Simulation summary

Compound & Symmetry & System & experiment & Functional & Calculated smallest direct gap [eV] \\
\hline
VTe2H & R3m & sheet, 2 layers & - & r2SCAN & 1.365 \\
(11$\bar{2}$0)-oriented BiGeNaTe$_{3}$ surface & P3m1, #156 & t$_{film}$ = 8.6 Å & - & HISS & 1.756 \\
zirconium titanium oxide (ZrTiO$_{4}$) & P2/c, #13 & (010) slab, t$_{film}$ = 10.2 Å & bulk ZrTiO4 (alloy, Pbcn): band gap 3.65 eV (diffuse reflectance at room temperature) & PBEsol & 3.322 \\
Ge$_{8}$S$_{3}$Se$_{3}$Te$_{2}$ & Cm, #8 & - & - & MS1 & 1.071 \\
Ga$_{2}$In$_{3}$P$_{3}$Sb$_{2}$ & Cm, #8 & - & - & HSE06 & 0.666 \\
(110)-oriented Ba$_{2}$MgO$_{6}$Se surface & Fm$\bar{3}$m, #225 & t$_{film}$ = 11.2 Å & - & HSE06 & 2.710 \\
Ag2CdI4 & I-42m & (101) surface, 11.3 Å film & - & HISS & 3.724 \\
scandium aluminum oxide (ScAlO$_{3}$) & P2$_{1}$/m, #11 & (010) slab, t$_{film}$ = 6.5 Å & - & r2SCAN+rVV10 & 4.314 \\